CsIO3 (R3m, rhombohedral), P(O), substituted fraction x = 1/27 | DFT (LDA) | total spin moment per cell 1 μB | maximum local spin moment 0.713 μB
AlB2 (P6/mmm), Pb substituting for Al, 1 in 18 | LAK (remark: doubtful: it includes the strain energy of another functional's geometry) | substitutional energy 6.08 eV
(010)-oriented C3CaCd2N6 surface (C2/m, monoclinic), 16.0 Å thin film | DFT-r2SCAN | average distance from each atom to its closest neighbor 1.509 Å | distance between the top and bottom atomic planes of the slab 14.40 Å | minimum interatomic distance 1.226 Å
Ag8KNa3S6 (Cm, monoclinic) | DFT-PBEsol | formation energy per atom -0.44 eV per atom
Cu4Ga3InO8 (P2/m, monoclinic), Vac(Cu)[0] (site 1 of 2), 32-atom cell, μi = μi(pure element) | DFT-PBEsol | defect formation enthalpy ΔHf 1.14 eV
3R-MoSSe, 2D sheet, 4L | DFT-HSE06 (remark: doubtful: the step to a band edge, which was taken from another method's bands, may not hold here) | computed band gap 0.00 eV [observed: MoSSe (P3m1): band gap = 1.96 eV (film, 1 layer, 13 K, scanning tunnelling spectroscopy)]
Ge4SiSn3 (P-43m, cubic) | PET-OMat-S (machine-learned potential) | arithmetic mean of the Voigt and Reuss shear moduli 30.33 GPa | Hill-averaged Young's modulus 75.77 GPa | energy of mixing ΔE_mix (reference states: SiGe and SnGe, both in space group F-43m) 31.17 meV per atom
SeSnTe, I(Se) in a sheet, dopant: I, 8.33% | DFT-PBEsol | DOS near EF (about ±0.4 eV) 0.338 states/eV per atom
C3MoNbTa2 (Pm, monoclinic) | DFT-PBE | DOS near EF (about ±0.4 eV) 0.371 states/eV per atom
(111)-oriented Cu3Au-type Pd3Sn surface, 9.2 Å thin film | DFT-PBEsol | surface energy per unit area 1.42 J/m^2
In4N3P (P-43m), neutral P interstitial, 32-atom cell, from the pure elements | vdW-DF-cx (remark: doubtful: it includes the strain energy of another functional's geometry) | defect formation enthalpy ΔHf 1.58 eV
W | rev-vdW-DF2 | DOS near EF (about ±0.4 eV) 0.500 states/eV per atom
3C-CSi, B(C), substituted fraction x = 1/27 | MS2 (remark: doubtful: the moment doesn't fit the electron count, so bands are partly filled on this k-mesh) | total spin moment per cell 0.790 μB | maximum local spin moment 0.135 μB
In5GaN6 (P3m1), neutral In vacancy (site 2 of 5), 36-atom cell, from the pure elements | DFT-PBE | defect formation enthalpy ΔHf 5.99 eV
CO4Si (C2221, orthorhombic) | DFT-PBE | unit cell dimension a 6.338 Å | unit-cell parameter b 6.343 Å | length of lattice vector c 6.305 Å | D_calc 2.728 g/cm³ | average distance from each atom to its closest neighbor 1.433 Å | minimum interatomic distance 1.389 Å
Al2InGa5As8 (Cm) | DFT-r2SCAN | computed band gap 1.09 eV
3R-MoTe2 (R3m) | rev-vdW-DF2 | unit cell dimension a 3.540 Å | length of lattice vector c 21.14 Å | D_calc 7.626 g/cm³ | average distance from each atom to its closest neighbor 2.731 Å | average spacing between adjacent layers 7.045 Å [observed: MoTe2 (P63/mmc): density = 7.7 g/cm³]
orthorhombic GeNi | vdW-DF-cx | DOS near EF (about ±0.2 eV) 0.315 states/eV per atom
antifluorite Li2Se (Fm-3m), (111) surface, 6.9 Å film | PBEsol+D3(BJ) | E_vac − E_VBM 4.44 eV
(101)-oriented AlTh2 surface (I4/mcm, tetragonal), 9.0 Å thin film | DFT-PBEsol | DOS near EF (about ±0.2 eV) 1.206 states/eV per atom
(100)-oriented ε-Cu3Sn surface (Pmmn, orthorhombic), 8.5 Å thin film | DFT (LDA) | DOS near EF (about ±0.2 eV) 0.320 states/eV per atom
TiGeSi (C2/c), (001) surface, 8.7 Å film | DFT-PBE | DOS near EF (about ±0.2 eV) 0.742 states/eV per atom
(100)-oriented GeO4Si surface (Cmmm, orthorhombic), 9.1 Å thin film | PBE+D3(BJ) (remark: doubtful: it includes the strain energy of another functional's geometry) | surface energy per unit area 1.71 J/m^2
Ir3Ni2RuSi3 (P3m1, trigonal), Ag(Ir) (next to 3 Ni, 1 Ru and 6 Si), substituted fraction x = 1/12 | DFT-PBEsol | DOS near EF (about ±0.4 eV) 0.685 states/eV per atom
Mg4ZrGeO8 (I-4) | DFT (LDA) | CBM effective mass 0.38 m_0
Au3Ti (I4/mmm, tetragonal) | DFT-PBEsol (remark: doubtful: it includes the strain energy of another functional's geometry) | formation energy per atom -0.31 eV per atom
α-cristobalite SiO2 (P41212), (100) surface, 5.1 Å film | Vashishta (force field) | surface energy per unit area 0.44 J/m^2 [observed: SiO2 (phase not stated): mean surface energy = 0.287 J/m²]
InGaO3 (R-3), (10-11) surface, 8.6 Å film | DFT-PBEsol | average distance from each atom to its closest neighbor 1.922 Å | distance between the top and bottom atomic planes of the slab 8.402 Å | minimum interatomic distance 1.834 Å
Ru7Au (C2/m), close pair | DFT-PBEsol | minimum distance between the two gold atoms 2.739 Å
C3N2Nb4 (C2/m, monoclinic) | PET-OMat-S (machine-learned potential) | mean atomic volume 12.6 Å³/atom
In5GaTe2Se4 (Cm) | PBE+D3(BJ) | unit cell dimension a 16.93 Å | unit-cell parameter b 4.089 Å | length of lattice vector c 12.62 Å | D_calc 5.544 g/cm³ | average distance from each atom to its closest neighbor 2.665 Å | cell angle beta (conventional cell) 123.6 °
SnSi2 (I4/mmm), (100) surface, 6.7 Å film | DFT-PBEsol | electron work function 4.15 eV